Simulation summary

CaAg2Cu9 (C2/m, monoclinic), neutral Cu vacancy (site 2 of 3), vs. pure elements, 36 atoms/cell | GGA-PBEsol | defect formation enthalpy ΔHf: 0.74 eV
Sr3CaIrO6 (R-3c), Cl substituting for O, 1 in 24 | vdW-DF-cx (remark: doubtful: it includes the strain energy of another functional's geometry) | energy of substitution: 1.90 eV
TaWS3Se, neutral S vacancy (site 1 of 3) in a sheet, 36-atom cell, from the pure elements | MACE-MPA-0 (machine-learned potential) | defect formation enthalpy ΔHf: 2.85 eV
Hf5CuPb3 (P6_3/mcm, hexagonal), Ta at the Hf position (8-fold site), 10% Ta substitution | r2SCAN-L | electronic density of states near the Fermi level (within about 0.4 eV): 0.693 states/eV per atom
eulytite (bismuth orthosilicate) | r2SCAN50 | computed maximum bandgap in the neighbourhood of the Fermi energy: 8.503 eV | computed ε(lowest unoccupied) − ε(highest occupied): 8.503 eV; vs experimental value: optical gap 4.35 eV (single crystal, transmission cut-off wavelength)
Zr5VRu4 (P4/mmm), (101) surface, 12.7 Å film | HSE (remark: doubtful) | work function: 3.71 eV
Ni2Zn2Ge(10-10) surface (P-3m1, trigonal), 3.4-Å-thick slab | LDA | electronic density of states near the Fermi level (within about 0.2 eV): 0.557 states/eV per atom
PtInF6 (P-1, triclinic), neutral Pt vacancy, vs. pure elements, 32 atoms/cell | GGA-PBEsol | defect formation enthalpy ΔHf: -0.57 eV
CaAl2Te4(100) surface (P4/nbm, tetragonal), 8.0-Å-thick slab | HSE | electron affinity χ: 3.50 eV
LaNiGeN (P4/nmm) | MACE-MPA-0 (machine-learned potential) | cell volume per atom: 16.3 A^3/atom
Ba2AuZn3 (Fmmm, orthorhombic), neutral Au vacancy, periodic cell with 36 atoms | r²SCAN | electronic density of states near the Fermi level (within about 0.4 eV): 0.718 states/eV per atom
Na2Li2PbSb2 (R-3m, rhombohedral) | HSE | cell volume per atom: 25.7 A^3/atom
SrMnCr2O8 (P-3), W substituting for Cr, 1 in 6 | GGA-PBEsol (remark: not the ground state) | computed ε(lowest unoccupied) − ε(highest occupied): 0.517 eV
U2AsN2 (P-3m1, trigonal), Si at the As position, 16.7% Si substitution | HSE | total spin magnetic moment of the cell: 17 Bohr magnetons | largest on-site spin moment: 1.317 Bohr magnetons
Ti2Pt2Pd(100) surface (P4/mbm, tetragonal), 10.9-Å-thick slab | r2SCAN+SOC | work function: 4.32 eV
YSc3Cu4 (P4/mmm, tetragonal), neutral Y on the Sc site (site 1 of 3), periodic cell with 32 atoms | r²SCAN | electronic density of states near the Fermi level (within about 0.4 eV): 0.674 states/eV per atom